Simulation summary

ordered In₀.₅Ga₀.₃₇₅Al₀.₁₂₅N (#6), sheared by +1.5% between the [001] and [010] axes
functional: PBE
mean nearest-neighbour distance: 2.012 Å
distance from indium to the closest atom in its first coordination shell: 2.110 Å
distance from indium to the furthest atom in its first coordination sphere: 2.239 Å

YCo₉In₂ (#127)
functional: PBE
a: 8.226 Å
c-axis length: 4.863 Å

anatase-type ZrO₂
functional: PET-OMAD-S+D3(BJ) (machine-learned potential)
remark: without LO-TO splitting
highest optical phonon frequency at Γ: 616 cm^-1
lab value: ZrO2 (monoclinic, P21/c): highest zone-centre phonon = 757 cm⁻¹ (highest Raman-active mode, Raman spectroscopy)

RuFeS₄ (#10), (010) plane strained biaxially by +0.5%
functional: GW (G0W0@PBEsol)
computed min. direct gap: 1.039 eV

Ba₆AgIn (#187)
functional: PBEsol
formation energy per atom: -0.08 eV/atom

ZrPb₂O (#65)
functional: PBE
mean density of states in a window of roughly ±0.2 eV centred on EF: 0.622 states/eV per atom

Co₃RhAl₄ (#229), at the lattice parameters of Ru₃RhAl₄
functional: PBE
largest atomic spin magnetic moment: 0.000 Bohr magnetons
Poisson's ratio (Hill): 0.239
longitudinal sound speed in the polycrystalline material: 5.779 km s⁻¹
polycrystalline shear wave velocity: 3.385 km s⁻¹
Debye temperature ΘD from the average sound velocity: 469.1 K
DOS spin polarization near EF: 15.89 %

InBPSb (#160)
functional: PBEsol
cell volume per atom: 21.5 Å³ per atom

SnSi₂Ge₃ (#156)
functional: r2SCAN
computed min. direct gap: 0.228 eV

VWO5 (I4mm)
functional: PBE
formation energy per atom: -2.12 eV/atom

ordered Cd₀.₂₅Hg₀.₇₅Se (#215), -1.5% biaxial (001) strain at constant perpendicular cell length
functional: Stillinger-Weber (force field)
min. optical phonon freq. at Γ (imag. as negative): 66.18 cm^-1

In3P2As (P3m1), +1.5% biaxial strain in the (0001) plane
functional: PBE
strain energy Es: 4.423 meV atom⁻¹
average of the two in-plane principal stresses (tension taken as positive): 1.651 GPa

NaO (#71), (010) plane strained biaxially by -3.6%
functional: HSE06@PBE
computed min. direct gap: 4.025 eV

ZnFeO₂ (#123)
functional: r2SCAN
formation energy per atom: -1.31 eV/atom

B₂NP (#187)
functional: GFN1-xTB (tight binding)
remark: doubtful: it relaxed to a cell whose proportions differ from the given one's by over 8%; without LO-TO splitting
highest optical phonon frequency at Γ: 1361 cm^-1

rock-salt YN, -1.6% axial strain in the [110] direction
functional: PBEsol
cell volume per atom: 14.2 Å³ per atom
lab value: unstrained YN (Fm-3m): volume = 14.50 Å³/atom (diffraction)

BN (#187), sheared by +2.25% between the [1-100] and [0001] axes
functional: GW (G0W0@PBEsol)
computed min. direct gap: 6.109 eV
lab value: BN (hexagonal (h-BN), P63/mmc): smallest direct gap = 6.45 eV (film, doped, 300 K, photocurrent excitation spectroscopy)

Li₃AuB₄C₄ (#10)
functional: optB88-vdW
remark: doubtful: the gap is so narrow that the bands may be crossed or inverted
computed electronic band gap: 0.12 eV

Li₂TlPb (#225)
functional: r2SCAN
bulk modulus K: 33 GPa

Ge₂GaSbTe₅ (#160)
functional: LDA
computed electronic band gap: 0.00 eV

Li₇BiO₆ (#146), at the lattice parameters of Li₇NbO₆
functional: PBE
computed min. direct gap: 2.607 eV

Ca₂H₃PO₆ (#189), +3.6% axial strain in the [0001] direction
functional: LDA
cell volume per atom: 9.9 Å³ per atom

Pd2InAl3 (Fmm2), +1% biaxial strain in the (100) plane
functional: PBEsol
remark: doubtful
strain energy Es: 1.458 meV atom⁻¹

ordered AlTa₀.₅Nb₀.₅O₄ (#8), (001) plane strained biaxially by +1.5%
functional: MACE-MPA-0+D3(BJ) (machine-learned potential)
strain energy Es: 5.590 meV atom⁻¹
average of the two in-plane principal stresses (tension taken as positive): 4.832 GPa

AlGaMgO4 (R3m), at 3 GPa
functional: PBEsol
directionally averaged hole effective mass (harmonic mean): 1.044 m₀

ordered TiNiGe₀.₅Si₀.₅ (#11), (010) plane strained biaxially by +0.5%
functional: LDA
remark: doubtful: the average over energy may be far from the value at the Fermi level itself, and can even change the other way
mean density of states in a window of roughly ±0.4 eV centred on EF: 0.502 states/eV per atom

Ca6MnN5 (P63/mcm), no spin
functional: PBE+U
remark: doubtful: it includes the strain energy of another functional's geometry
energy relative to the FM-initialized state: 1634 meV per Mn atom

CuAlCl₄ (#10), +2.4% axial strain in the [100] direction
functional: PET-OMat-S+D3(BJ) (machine-learned potential)
strain energy Es: 0.846 meV atom⁻¹
uniaxial tensile stress (negative in compression): 0.493 GPa

LaLuNi2O6 (Imm2), spins alternating (110) planes
functional: SCAN
remark: doubtful: it includes the strain energy of another functional's geometry
total energy minus that of the run with ferromagnetic starting moments: 319.3 meV per Ni atom

rock-salt CdS
functional: B3LYP
computed min. direct gap: 2.956 eV
lab value: CdS (P63mc): band gap = 2.4 eV (295 K)

Pd₂InSb (#51), (010) plane strained biaxially by -2%
functional: CHGNet 0.3.0 (machine-learned potential)
cell volume per atom: 20.5 Å³ per atom

PbTi₂SnO₆ (#99), (110) plane strained biaxially by +0.75%
functional: PBEsol
remark: doubtful
electron effective mass m*: 0.92 m₀